| crystal | space group | functional | atomic volume [Å³/atom] | experiment |
|---|---|---|---|---|
| BiSbS2Te | P2/m | PET-MAD-S 1.6+D3(BJ) (machine-learned potential) | 27.7 | - |
| Ta2O5 | C2/m, #12 | MACE-MPA-0 (machine-learned potential) | 18.8 | Ta2O5 (Pmmm): volume = 12.73 Å³/atom (diffraction) |
| NaZnSb | P4/nmm, #129 | PET-OMAD-S (machine-learned potential) | 23.8 | volume = 24.61 Å³/atom (diffraction) |
| In2AsSb | Cm | PET-OMat-S (machine-learned potential) | 26.4 | - |